Within DFT (PBEsol), Ga$_{2}$AlSb$_{3}$ in Imm2, no. 44 (uniaxially strained by -2% along [100]) is found to have a strain energy of 3.100 meV per atom and a tension-positive uniaxial stress of -1.699 GPa.
Within r2SCAN meta-GGA, TaNb3Se8 in P2/m (-1.5% uniaxial strain along [100]) is found to have a near-Fermi-level density of states (DOS, window half-width ≈ 0.4 eV) of 0.615 states/eV per atom, a strain energy of 1.050 meV per atom and a tension-positive uniaxial stress of -1.080 GPa.
Within PBE+D3(BJ), TiSnS4 in P3m1 (-2% biaxial strain in the (0001) plane) is found to have a volume of 20.0 Å3/atom.
Within PBE+D3(BJ), AuScCl$_{4}$ in C2/m, no. 12 (at p = 1.5 GPa) is found to have a lattice parameter a of 11.29 Å, a lattice parameter b of 3.696 Å, a c lattice constant of 6.855 Å, a D$_{calc}$ of 4.504 g/cm3, a mean NN distance of 2.516 Å and a minimum first-shell distance around Cl of 2.492 Å.
Within GFN1-xTB (tight binding), Ti in P6/mmm (+1% uniaxial strain along [11-20], other dimensions held) is found to have a lowest Γ-point phonon frequency excluding acoustic modes (imaginary reported as negative) of -37.64 cm⁻¹.
tetragonal BaTiO$_{3}$ ((001) plane strained biaxially by -1%) was studied in PET-OMat-S (machine-learned potential) (remark: without LO-TO splitting), where its maximum zone-center phonon frequency (no LO-TO splitting) equals 606 cm⁻¹. When unstrained BaTiO3 (tetragonal perovskite, P4mm) is measured, the highest zone-centre phonon is 520 cm⁻¹ (powder, 300 K, Raman spectroscopy).
Within DFT (PBEsol), TiPtSi in Pnma is found to have a lattice parameter a of 6.302 Å, a lattice parameter b of 3.780 Å, a c lattice constant of 7.326 Å, a D$_{calc}$ of 10.32 g/cm3, a mean NN distance of 2.463 Å and a minimum first-shell distance around Ti of 2.625 Å. Experimentally, it has a = 6.335, b = 3.801, c = 7.336 Å (powder XRD, on the paper's own axes).
Within MACE-MPA-0 (machine-learned potential), La$_{2}$ScCr in Pmm2, no. 25 is found to have a volume of 28.4 Å3/atom.
ordered Ga$_{0.5}$Al$_{0.5}$N in P3m1, no. 156 (-3.6% biaxial strain parallel to (0001), zero out-of-plane strain) was studied in LAK, where its calculated energy band gap equals 3.73 eV.
ordered Cd$_{0.6}$Hg$_{0.4}$Se in I$\bar{4}$m2, no. 119 was studied in DFT (PBEsol), where its volume equals 28.6 Å3/atom.
Within WC, Sr$_{2}$FeTeO$_{6}$ in Fm$\bar{3}$m, no. 225 is found to have a maximum spin magnetic moment on a single atom of 3.479 μB.
Within SevenNet-0 (machine-learned potential), MnFeNi$_{6}$ in P4/mmm, no. 123 (remark: without LO-TO splitting) is found to have a maximum zone-center phonon frequency (no LO-TO splitting) of 288 cm⁻¹.
Within MACE-MPA-0 (machine-learned potential), NaCl is found to have a volume of 23.3 Å3/atom. In experiments on NaCl (Fm-3m), the volume is 22.42 Å³/atom (295 K, diffraction).
Within PET-MAD-S 1.6 (machine-learned potential), ZrPtS2Te2 in Cm is found to have a volume of 25.6 Å3/atom.
PbZnSe$_{2}$ in R3m, no. 160 was studied in DFT (PBEsol), where its calculated E$_{g}$ (direct) equals 1.329 eV.
Within DFT (PBE), CaB2PtO6 in R-3 (+1.5% biaxial strain in the (10-10) plane, other dimensions held) is found to have a calculated E$_{g}$ (direct) of 2.270 eV.